DFT results

According to revPBE+D3, zircon gadolinium vanadate has a length of lattice vector a of 7.217 angstrom and a c of 6.362 angstrom. In experiments on it, a = 7.199, c = 6.335 Å (powder).
At the r2SCAN+rVV10 level, vanadium(III) oxide chloride (#59) shows a length of lattice vector a of 3.292 angstrom, a b of 3.746 angstrom and a c of 7.903 angstrom. Measurements on it find a = 3.77, b = 3.297, c = 7.907 Å (orthorhombic Pmmn, paramagnetic, 150 K, neutron powder diffraction, on the paper's own axes).
According to BLYP, AgTe (#62) (remark: it relaxed far from the starting structure) has a length of lattice vector a of 24.118 angstrom, a b of 9.082 angstrom and a c of 5.011 angstrom. Experimentally, it has a = 20.1, b = 8.882, c = 4.614 Å (diffraction, on the paper's own axes).
According to PBE, NdB6 (Pm-3m) has a length of lattice vector a of 4.133 angstrom. As measured, it has a = 4.125 Å (polycrystal).
At the HSE06+D3 level, LaPd2As2 (#139) shows a length of lattice vector a of 4.240 angstrom and a c of 10.207 angstrom.
According to BLYP, spinel cadmium indate has a length of lattice vector a of 9.422 angstrom. In experiments on it, a = 9.165 Å (spinel).
According to BEEF-vdW, δ3-molybdenum mononitride has a length of lattice vector a of 5.759 angstrom and a c of 5.676 angstrom. Experimentally, it has a = 5.725, c = 5.608 Å (hexagonal, superstructure cell with doubled axes).
According to vdW-DF-cx, FeSi-type osmium monosilicide (#198) has a length of lattice vector a of 4.759 angstrom. Measurements on it find a = 4.727 Å (experimental value quoted from Göransson et al.).
At the PBEsol level, cristobalite-type boron phosphate shows a length of lattice vector a of 4.376 angstrom and a c of 6.668 angstrom. As measured, it has a = 4.342, c = 6.645 Å (tetragonal).
At the BEEF-vdW level, L12 Zr3Al shows a length of lattice vector a of 4.384 angstrom. Experimentally, it has a = 4.372 Å (Cu3Au type).
At the r2SCAN level, SbTeI (C2/m) shows a length of lattice vector a of 14.339 angstrom, a b of 4.289 angstrom, a c of 9.625 angstrom and a lattice angle β of 130.00 °. In the lab, it shows a = 13.698, b = 4.229, c = 9.191 Å (monoclinic, single crystal, single-crystal XRD, on the paper's own axes).
At the r2SCAN level, tantalum tetrachloride (#12) shows a length of lattice vector a of 12.261 angstrom, a b of 6.789 angstrom, a c of 8.397 angstrom and a lattice angle β of 131.26 °. Measurements on it find a = 11.898, b = 6.775, c = 8.145 Å (diffraction cell quoted from ICSD 402406, on the paper's own axes).
According to PBE0, Li2ZnGe (#216) has a length of lattice vector a of 6.115 angstrom. In the lab, Li2ZnGe (F-43m) shows a = 6.114 Å (cubic, single crystal, 173 K, single-crystal X-ray diffraction).
At the B3LYP level, fangite (Tl3AsS4) (remark: it relaxed far from the starting structure) shows a length of lattice vector a of 9.776 angstrom, a b of 11.602 angstrom and a c of 9.553 angstrom. When it is measured, a = 8.894, b = 10.855, c = 9.079 Å (diffraction, on the paper's own axes).
According to LAK, Ti5Ge3 (#193) has a length of lattice vector a of 7.609 angstrom and a c of 5.245 angstrom. Experiment gives it a = 7.537, c = 5.223 Å (Mn5Si3 type, X-ray diffraction).
At the vdW-DF-cx level, InPS4 (#82) shows a length of lattice vector a of 5.623 angstrom and a c of 9.020 angstrom. Measurements on it find a = 5.59 Å (tetragonal).